First-principles data

DFT (PBE) predicts that orthorhombic Ge2CTe6 (C222, no. 21) has a formation energy of 0.5 eV per atom.
DFT-LDA predicts that monoclinic Li5NaCl6 (C2/m, no. 12) has a density of 2.311 g/cm³, a mean distance to the nearest neighbour of 2.493 Å, a lattice constant a of 18.61 Å, a lattice constant b of 3.567 Å, a lattice constant c of 6.208 Å and a β of the conventional cell of 109.5 °.
DFT (PBE) gives Tl2Na2PBr (P4mm) (remark: doubtful) a mean electronic relative permittivity of 13.36 and a long-wavelength refractive index (mean over directions) of 3.655.
rSCAN predicts that monoclinic YScSi2O7 (C2, no. 5) has a calculated smallest direct gap of 5.551 eV.
DFT (PBEsol) predicts that hexagonal Cr4AlN3 (P63/mmc, no. 194) has a lattice constant a of 2.837 Å, a lattice constant c of 22.17 Å, a density of 5.955 g/cm³ and a mean distance to the nearest neighbour of 2.061 Å.
r2SCAN meta-GGA gives hexagonal Mn2SbAs (P-6m2, no. 187) a density of states within about 0.2 eV of the Fermi level of 0.491 states/eV per atom, a mean Fermi velocity of 4.838 10⁵ m/s, a spin polarisation near the Fermi level of 10.13 % and a largest spin moment on one atom of 3.361 μB.
MACE-MPA-0 (machine-learned potential) gives rhombohedral Mg2SnSiO6 (R3, no. 146) (remark: without LO-TO splitting) a highest zone-center phonon of 679 cm⁻¹.
HSEsol gives Cu4PbP10 (R3m) a calculated smallest direct gap of 1.546 eV.
rev-vdW-DF2 predicts that tetragonal ZnGeO2 (P4mm, no. 99) has a lowest optical phonon at the zone centre (negative if imaginary) of 56.61 cm⁻¹.
DFT (PBE) gives rock-salt TiC (Fm-3m) (+1% biaxial strain in the (111) plane) (remark: without LO-TO splitting) a highest zone-center phonon of 503 cm⁻¹.
PBE+U gives Cs3RbCo2O5 (C2/c) a volume of 22 Å³ per atom.
r2SCAN+D3(BJ)-ATM predicts that K2S3 (Cmc21) (+3% biaxial strain in the (001) plane, other dimensions held) has a static dielectric constant of 7.
PBE+U gives orthorhombic Eu2Pd5Ge4 (Cmce, no. 64) a volume of 20 Å³ per atom.
PBEsol+U predicts that tetragonal Ba2SnZrO6 (P4/mmm, no. 123) (remark: without LO-TO splitting) has a highest zone-center phonon of 712 cm⁻¹.
AM05 predicts that rhombohedral CrNbC2 (R-3m, no. 166) has a calculated band gap of 0.0 eV.
DFT (PBEsol) gives tetragonal Y5Ni2Bi (I4/mcm, no. 140) (+1.2% biaxial strain in the (001) plane) an energy relative to the unstrained cell of 1.586 meV/atom and a mean in-plane stress, positive in tension of 0.854 GPa.
As measured, YAlO3 (perovskite, Pnma) has a formation enthalpy of -3.7589 eV/atom (298 K). r2SCAN+rVV10 gives cubic perovskite YAlO3 a formation energy of -3.6 eV per atom.
Stillinger-Weber (force field) gives monoclinic Cd4HgS2Te3 (Cm, no. 8) a lowest optical phonon at the zone centre (negative if imaginary) of 58.43 cm⁻¹.
DFT (PBE) gives rhombohedral AlIr (R-3m, no. 166) a density of states within about 0.2 eV of the Fermi level of 0.527 states/eV per atom and a mean Fermi velocity of 6.873 10⁵ m/s.
DFT-LDA gives trigonal InGa3Sb3As (P3m1, no. 156) a volume of 28 Å³ per atom.
When TiN (Fm-3m) is measured, the volume is 9.49 Å³/atom (diffraction). SevenNet-0 (machine-learned potential) gives TiN a volume of 10 Å³ per atom.
DFT (PBE) predicts that tetragonal Au2Bi5 (I4/mmm, no. 139) (at 8 GPa) has a density of states within about 0.2 eV of the Fermi level of 0.514 states/eV per atom.
DFT (PBEsol) gives orthorhombic Nb2AsP (Imm2, no. 44) (-1.5% biaxial strain in the (001) plane) a volume of 16 Å³ per atom.
Experiment gives LaC2 (I4/mmm) at ambient pressure a volume of 16.95 Å³/atom (diffraction). r2SCAN+D4 predicts that CaC2-type LaC2 (at 6 GPa) has a volume of 16 Å³ per atom.